Computed values

At the rev-vdW-DF2 level, Sn5Cu3O8 in No. 99 ((001) biaxial strain, ε = -0.75%) shows an ε_⊥ (normal to the (001) plane) of 0.758 %.
According to PET-MAD-S 1.6 (machine-learned potential), In2AlNAs2 in No. 156 has an elastic stiffness coefficient c44 of 28.62 GPa.
At the PW91 level, β-Co (-1.5% strain along [110], no Poisson relaxation) shows an electronic DOS in a window of about ±0.2 eV centered on the Fermi energy of 1.114 states/eV per atom, a Fermi-surface average of v_F of 3.818 10⁵ m/s, a spin polarisation near the Fermi level of -73.15 % and a largest atomic spin magnetic moment of 1.663 μB. Experiment gives Co (cubic close-packed (fcc), nanocrystalline, Fm-3m) an ordered moment of 1.8 μB (film, 21.6 nm, for Co, 300 K, SQUID magnetometry).
At the rev-vdW-DF2 level, SnMoS3Se in No. 156 (remark: doubtful: it includes the strain energy of another functional's geometry) shows an E_form of -0.4 eV per atom.
According to PBEsol, a sheet of VSSe (+0.5% biaxial strain in its plane) has a net magnetic moment μ of 0.1 μB/atom.
According to PBEsol, BeGeCTe in No. 24 ((010) biaxial strain, ε = +1.5%) has an electronic DOS in a window of about ±0.2 eV centered on the Fermi energy of 0.187 states/eV per atom, an E(ε) − E(0) of 2.395 meV atom⁻¹ and a mean in-plane normal stress in the tension-positive convention of 1.649 GPa.
At the PBEsol level, CaAg5 in No. 191 shows a mean atomic volume of 20 Å³ per atom.
At the MACE-MPA-0 (machine-learned potential) level, rutile SnO2 in No. 136 (Pnnm starting model) shows an arithmetic mean of the Voigt and Reuss shear moduli of 84.54 GPa, an isotropic Young's modulus in the Voigt–Reuss–Hill (VRH) scheme of 218.2 GPa, an elastic stiffness coefficient c11 of 218.8 GPa, an elastic stiffness coefficient c12 of 139.2 GPa, an elastic stiffness coefficient c13 of 130.0 GPa and an elastic stiffness coefficient c33 of 355.1 GPa. In the lab, it shows a shear modulus of 101.67 GPa (rutile, 298 K, Hill average from single-crystal constants, ultrasonic pulse), a Young's modulus of 236 GPa (298 K), a C11 of 261.7 GPa (cassiterite (rutile structure), 298 K), a C12 of 177.2 GPa (cassiterite (rutile structure), 298 K), a C13 of 155.5 GPa (single crystal) and a C33 of 449 GPa (single crystal, ultrasonic pulse superposition).
At the PBEsol level, ScP2 in No. 191 shows an electronic DOS in a window of about ±0.2 eV centered on the Fermi energy of 0.484 states/eV per atom, a Fermi-surface average of v_F of 8.121 10⁵ m/s, a Drude ħω_p (rms average over x, y and z) of 7.606 eV, a Drude ħω_p (ab-plane component) of 8.498 eV, a bare c-axis plasma frequency ω_p,c of 5.397 eV and a (ρλ)_avg over directions of 7.682 10⁻¹⁶ Ω m².
According to PBEsol, Pb2SnTiO6 in No. 25 has a frequency of the lowest Γ-point optical mode (negative values denote imaginary frequencies) of -32.36 cm-1.
At the PBE level, TaGeSi in P2 (at 8 GPa) shows an electronic DOS in a window of about ±0.4 eV centered on the Fermi energy of 0.366 states/eV per atom.
According to PBEsol, RePtS2Te2 in Imm2 (+2% biaxial strain in the (100) plane, other dimensions held) has an average nearest-neighbor distance ⟨d_NN⟩ of 2.463 Å, a minimum distance from Re to its nearest neighbors of 2.320 Å and a largest Re–ligand distance in the first coordination shell of 2.787 Å.
According to PBE, sinoite (Si2N2O) (uniaxial [001] strain of -1%) has an ε(0) of 6. When unstrained Si2N2O (Cmc21) is measured, the static permittivity is 4.8 (ceramic, at 10 GHz).
According to PET-MAD-S 1.6 (machine-learned potential), Co4Hf4Si7 in I4/mmm (-3% biaxial strain in the (001) plane, other dimensions held) has an E(ε) − E(0) of 36.78 meV atom⁻¹ and a mean in-plane normal stress in the tension-positive convention of -15.66 GPa.
According to PBE, TiTaC2 in P4/mmm has a volumetric mass density of 9.768 g/cm^3, an average nearest-neighbor distance ⟨d_NN⟩ of 2.201 Å, an a-axis lattice constant of 3.125 Å, a unit-cell edge length c of 4.402 Å and an average distance from the Ta site to its 6 nearest neighbors of 2.207 Å.
At the PBEsol level, AlInO3 in No. 161 ((0001) biaxial strain, ε = -1.6%) shows a m_e* of 0.30 mₑ.
At the vdW-DF-cx level, ZrNbCN in No. 123 (uniaxial [001] strain of -0.5%) shows a frequency of the lowest Γ-point optical mode (negative values denote imaginary frequencies) of 205.1 cm-1.
According to r2SCAN+rVV10, CsCl-type CoTi has an E_form of -0.4 eV per atom. Experiment gives it a formation enthalpy of -82.6 kJ/mol (298 K, direct synthesis calorimetry).
At the PBE level, rutile FeF2 in No. 136 (+1% strain along [001], no Poisson relaxation) shows a frequency of the lowest Γ-point optical mode (negative values denote imaginary frequencies) of 89.13 cm-1.
At the MEAM (force field) level, MnCoNi2 in No. 47 (uniaxial [100] strain of -2.4%) shows a mean atomic volume of 11 Å³ per atom.
At the PET-OMat-S (machine-learned potential) level, ZrNb2MoN4 in No. 8 (remark: without LO-TO splitting) shows a highest phonon wavenumber at q = 0 (without LO–TO splitting) of 537 cm-1.
According to RPBE, ZnO in No. 216 ((111) biaxial strain, ε = -2%) has a computed E_g^dir of 0.654 eV. In the lab, unstrained ZnO (zinc blende, F-43m) shows a band gap of 3.27 eV.
According to PBEsol, PbSnCdSe3 in No. 107 has an a-axis lattice constant of 4.209 Å, a unit-cell edge length c of 17.56 Å, a volumetric mass density of 7.210 g/cm^3, an average nearest-neighbor distance ⟨d_NN⟩ of 2.798 Å, a minimum distance from Cd to its nearest neighbors of 2.741 Å and a largest Cd–ligand distance in the first coordination shell of 2.977 Å.
At the rev-vdW-DF2 level, 2H-WTe2 in No. 194 (remark: doubtful) shows a hole effective mass (harmonic mean over directions) of 1.122 mₑ.